r2SCAN+D3(BJ) gives Ag2ClHO [P4mm, No. 99] a lowest Γ-point phonon frequency excluding acoustic modes (imaginary reported as negative) of 25.40 cm-1.
HSE gives In4BPAs4 [Imm2] (remark: doubtful) a calculated bandgap energy of 0.23 eV.
r²SCAN gives BN3Ti4 [Pm-3m, No. 221] a volume per atom of 9.9 Å³ per atom.
r2SCAN+D3(BJ) gives ZnBiI (zinc bismuth iodide) [Cmcm, No. 63] (remark: doubtful: the gap is so narrow that the bands may be inverted) a direction-averaged hole mass mh (harmonic mean) of 0.090 m_e.
r²SCAN gives LiAgIn2Se4 [I-4] a formation energy of -0.79 eV per atom.
r²SCAN predicts that BaSc2Zn2 intermetallic [Cmmm, No. 65] has a calculated density of 4.393 g cm⁻³, a mean nearest-neighbor separation of 2.921 Å, a length of lattice vector a of 4.195 Å, a b-axis lattice constant of 17.56 Å, a c-axis lattice parameter of 3.675 Å and an average Sc-site bond length (6 nearest neighbors) of 2.852 Å.
r²SCAN predicts that CdPb4STe4 [R3m, No. 160] (+3.6% shear strain between [11-20] and [1-100]) has a calculated Eg (direct) of 1.040 eV.
LDA predicts that InSbSe3 [Cmc21, No. 36] (-3% uniaxial strain along [100]) has a calculated bandgap energy of 0.28 eV. Experiment gives unstrained InSbSe3 (α, orthorhombic) a band gap of 1.1 eV.
r²SCAN predicts that CF2N2Sr2 [P-3m1, No. 164] (-1% uniaxial strain along [1-100]) has a lowest Γ-point phonon frequency excluding acoustic modes (imaginary reported as negative) of 69.60 cm-1.
HLE16 predicts that HISSr [P63mc, No. 186] (on the lattice of SrHSBr) has a calculated bandgap energy of 5.20 eV.
LDA predicts that Ba3Sc4O9 (barium scandium oxide) [R-3m, No. 166] has a calculated bandgap energy of 3.46 eV.
r²SCAN predicts that BaAl2O4 (barium monoaluminate) [C2, No. 5] (-1.2% uniaxial strain along [001]) (remark: doubtful) has a strain energy of 1.379 meV atom⁻¹ and a uniaxial normal stress (compression negative) of -2.449 GPa.
PET-OMat-S (machine-learned potential) gives HfRu3N4 (hafnium ruthenium nitride) [Pm-3m, No. 221] a lowest Γ-point phonon frequency excluding acoustic modes (imaginary reported as negative) of -397.1 cm-1.
r²SCAN gives LaScIn2O6 (lanthanum scandium indium oxide) [R-3, No. 148] (+0.8% uniaxial strain along [11-20]) (remark: without LO-TO splitting) a top zone-centre optical mode of 588 cm-1.
rVV10 predicts that Ge2S7Se3Sn3 [P3m1, No. 156] (on the lattice of Ti2Sn3S7Se3) has a lowest Γ-point phonon frequency excluding acoustic modes (imaginary reported as negative) of 14.60 cm-1.
rVV10 predicts that CMo2Si2Sr [P4/mmm, No. 123] has a density of states within about 0.2 eV of the Fermi energy of 0.516 states/eV per atom.
GGA-PBEsol gives Cs2KSc3Te6 (cesium potassium scandium telluride) [C2/m, No. 12] (remark: without LO-TO splitting) a top zone-centre optical mode of 234 cm-1.
GW (G0W0 from HSE06) predicts that V2O5 (vanadium(V) oxide) [P-1, No. 2] (at 3 GPa) has a calculated bandgap energy of 3.58 eV. Measurements on V2O5 (orthorhombic layered (Pmmn)) at ambient pressure find an optical gap of 2.38 eV (optical reflectance).
PET-OMat-S (machine-learned potential) predicts that MnRhF6 [R-3] (on the lattice of CoRhF6) has a lowest Γ-point phonon frequency excluding acoustic modes (imaginary reported as negative) of 124.9 cm-1.
GGA-PBEsol gives Sc6WO12 (scandium tungsten oxide) [R-3, No. 148] (+1.8% shear strain between [1-100] and [0001]) a calculated Eg (direct) of 3.345 eV.
GGA-PBEsol predicts that Cs2NaTa3O9 (cesium sodium tantalum oxide) [P-3m1, No. 164] has a formation energy of -2.54 eV per atom.
PET-OMat-S (machine-learned potential) predicts that Au2Cd3 intermetallic [P-3m1, No. 164] has a volume per atom of 22.0 Å³ per atom.
LDA predicts that SrTaP2O8 [C2/m] (-1% biaxial strain in the (001) plane) has a calculated bandgap energy of 0.00 eV.
r²SCAN gives BaGe2PdSi [I4mm, No. 107] (+1% biaxial strain in the (100) plane) (remark: without LO-TO splitting) a top zone-centre optical mode of 261 cm-1.
HSEsol gives Bi2Sb2S2TeSe3 [Cm] (remark: doubtful: it includes the strain energy of another functional's geometry) an energy of mixing ΔE_mix (reference states: BiSbSTe2 and BiSbSSe2, both in space group Cm) of -7.243 meV atom⁻¹.
MACE-MPA-0 (machine-learned potential) gives HfSi3CGe3 [Pmm2] a volume per atom of 19.6 Å³ per atom.
PET-MAD-S 1.6 (machine-learned potential) predicts that D022 TiAl3 [I4/mmm] has a volume per atom of 15.6 Å³ per atom.
Hartree-Fock predicts that Ga2Se2S [Cm] has a bulk modulus B of 20 GPa.
SG4 predicts that RuAl (ruthenium aluminide) [P2/m, No. 10] has a volume per atom of 13.2 Å³ per atom. When RuAl (Pm-3m) is measured, the volume is 13.39 Å³/atom (diffraction).
GGA-PBEsol predicts that RbVCl3 [P63/mmc] (remark: not the ground state) has a largest local magnetic moment (spin contribution) of 2.007 μ_B. As measured, RbVCl3 (P63/mmc) has an ordered moment of 2.3 μB (for V, extrapolated to 0 K).
GGA-PBEsol gives MgRhZn intermetallic [Pm, No. 6] a calculated bandgap energy of 0.00 eV.
r²SCAN predicts that B4InP5 [Imm2, No. 44] has a calculated density of 3.749 g cm⁻³, a mean nearest-neighbor separation of 2.033 Å, a length of lattice vector a of 3.340 Å, a b-axis lattice constant of 17.18 Å, a c-axis lattice parameter of 4.831 Å and a first-shell ⟨d⟩ at the P site of 2.013 Å.